Within r2SCAN+U, MoO<sub>2</sub> (space group Pbcn) is found to have a calculated E<sub>g</sub> of 0.00 eV.
Within r²SCAN, Cs<sub>7</sub>(CN)Cl<sub>6</sub> (space group P1) is found to have a calculated E<sub>g</sub> of 5.67 eV.
Within HSE06, Rb3Li3CdCoMnSe6 (space group C2/m) is found to have a calculated E<sub>g</sub> of 2.31 eV.
CsCuFe<sub>2</sub>Se<sub>4</sub> (space group P2) was studied in r²SCAN, where its calculated E<sub>g</sub> equals 0.65 eV.
Within r²SCAN, Ag<sub>4</sub>CdFe<sub>2</sub>SnO<sub>8</sub> (space group C2/m) is found to have a calculated E<sub>g</sub> of 1.00 eV.
AuSbF<sub>2</sub> (space group C2/m) was studied in r2SCAN+rVV10, where its calculated E<sub>g</sub> equals 0.53 eV.
Within HSE06, Mg<sub>2</sub>As<sub>2</sub>O<sub>7</sub> (space group Fd-3m) is found to have a calculated E<sub>g</sub> of 2.55 eV.
BeTi<sub>2</sub>O<sub>4</sub> (space group P2<sub>1</sub>/c) was studied in r2SCAN+U, where its calculated E<sub>g</sub> equals 1.32 eV.
CeCoB<sub>4</sub> (space group I4/mmm) was studied in HSE06, where its calculated E<sub>g</sub> equals 0.00 eV.
Within r²SCAN, Cs<sub>5</sub>GeO<sub>3</sub>(NH)(NH<sub>2</sub>) (space group Pc) is found to have a calculated E<sub>g</sub> of 1.96 eV.
NiIrTaTe<sub>2</sub> (space group P6<sub>3</sub>mc) was studied in r2SCAN+rVV10, where its calculated E<sub>g</sub> equals 0.00 eV.
Within r²SCAN, VWSi<sub>2</sub> (space group I4mm) is found to have a calculated E<sub>g</sub> of 0.00 eV.
CsBeVS<sub>3</sub> (space group C2/m) was studied in r²SCAN, where its calculated E<sub>g</sub> equals 0.65 eV.
K2SrTc2O5F2 (space group P4/nmm) was studied in HSE06, where its calculated E<sub>g</sub> equals 2.07 eV.
Within r²SCAN, Zr<sub>2</sub>Mn<sub>5</sub>Sn<sub>3</sub> (space group I4/mmm) is found to have a calculated E<sub>g</sub> of 0.00 eV.
Within r2SCAN+U, Na<sub>2</sub>MnO<sub>4</sub> (space group Cmcm) is found to have a calculated E<sub>g</sub> of 0.20 eV.
Mn<sub>2</sub>Co<sub>12</sub>P<sub>7</sub> (space group P2<sub>1</sub>/m) was studied in r²SCAN, where its calculated E<sub>g</sub> equals 0.00 eV.
BaSrZr<sub>2</sub>O<sub>6</sub> (space group I-42m) was studied in HSE06, where its calculated E<sub>g</sub> equals 5.03 eV.
Within r2SCANh, Li<sub>6</sub>Mg<sub>6</sub>GaAlP<sub>8</sub> (space group F-43m) is found to have a calculated E<sub>g</sub> of 2.55 eV.
Na2RuSbO6 (space group R-3) was studied in HSE06, where its calculated E<sub>g</sub> equals 2.37 eV.
Within HSE06, Co<sub>3</sub>O<sub>2</sub>F<sub>4</sub> (space group P2<sub>1</sub>) is found to have a calculated E<sub>g</sub> of 2.21 eV.
Within HSE06, Rb7InGe8Te12 (space group R3) is found to have a calculated E<sub>g</sub> of 1.94 eV.
Within r2SCAN+U, CaMnAl<sub>2</sub>O<sub>6</sub> (space group C2/c) is found to have a calculated E<sub>g</sub> of 1.89 eV.
Within r²SCAN, MnGaSi (space group Cmmm) is found to have a calculated E<sub>g</sub> of 0.00 eV.
Within PBEsol, Hf<sub>3</sub>Mn<sub>2</sub>GaN (space group Fd-3m) is found to have a calculated E<sub>g</sub> of 0.00 eV.
Pb<sub>3</sub>Zn<sub>2</sub>S<sub>4</sub> (space group R-3m) was studied in r2SCAN+rVV10, where its calculated E<sub>g</sub> equals 0.00 eV.
AuGeP (space group P2<sub>1</sub>/c) was studied in r2SCAN+rVV10, where its calculated E<sub>g</sub> equals 0.53 eV.
Pt<sub>2</sub>SiAs (space group P2<sub>1</sub>/m) was studied in r²SCAN, where its calculated E<sub>g</sub> equals 0.00 eV.
Within DD-r2SCANH with spin-orbit coupling, ZnAl<sub>2</sub>Se<sub>4</sub> (space group P-42c) is found to have a calculated E<sub>g</sub> of 4.11 eV. When ZnAl2Se4 (I-4) is measured, the band gap is 3.52 eV (at 13 K, by optical spectroscopy, on a single crystal).
Within r2SCANh, MgBeS<sub>2</sub> (space group P3m1) is found to have a calculated E<sub>g</sub> of 3.98 eV.
Al2VO4 (space group Imma) was studied in HSE06, where its calculated E<sub>g</sub> equals 2.49 eV.
Within r²SCAN, Mn<sub>8</sub>Co<sub>16</sub>Si<sub>7</sub>As (space group Fm-3m) is found to have a calculated E<sub>g</sub> of 0.00 eV.